Calculated properties

B1 CaO by r2SCAN+rVV10 => volume 13.6 Å³ per atom [measured: volume 13.94 Å³/atom (298 K, diffraction)]
CuGeON (space group Pmc21) by r2SCAN+rVV10 => volume 12.9 Å³ per atom
TiMo (space group Cmmm) by DFT (PBEsol) => volume 15.4 Å³ per atom
LaTaN₃ (space group P2₁/c) by r2SCAN meta-GGA => volume 13.7 Å³ per atom
La₃Tl (space group Pm-3m) by r2SCAN meta-GGA => volume 32.7 Å³ per atom [measured: volume 32.39 Å³/atom (diffraction)]
TlCrAsO₆ (space group C2) by r2SCAN+U => volume 11.1 Å³ per atom
Ag2HgGeTeS3 (space group P1) by r2SCANh => volume 25.1 Å³ per atom
Cs₂PdBi₂ (space group Cmcm) by r2SCAN+rVV10 => volume 39.9 Å³ per atom
BaMgCl₄ (space group I4₁/a) by r2SCAN+rVV10 => volume 28.2 Å³ per atom
Ag₂InBSe₄ (space group P1) by r2SCAN+rVV10 => volume 22.9 Å³ per atom
PbMn₂Cl₆ (space group P-31m) by r2SCAN+U+rVV10 => volume 25.4 Å³ per atom
beta-K2SO4-type Rb₂ZnBr₄ by r2SCAN meta-GGA => volume 35.8 Å³ per atom [measured: Rb2ZnBr4 (Pna21): volume 35.64 Å³/atom (diffraction)]
SrNiRh (space group Imma) by r2SCAN meta-GGA => volume 17.8 Å³ per atom
Y2TeS2 (space group Pnma) by HSE06 hybrid DFT => volume 24.1 Å³ per atom
ordered BeSn₀.₅Si₀.₅P₂ (space group I-4) by r2SCAN+rVV10 => volume 18.1 Å³ per atom
NaScSi2O6 (space group C2/c) by r2SCAN meta-GGA => volume 11.4 Å³ per atom [measured: volume 11.38 Å³/atom (diffraction)]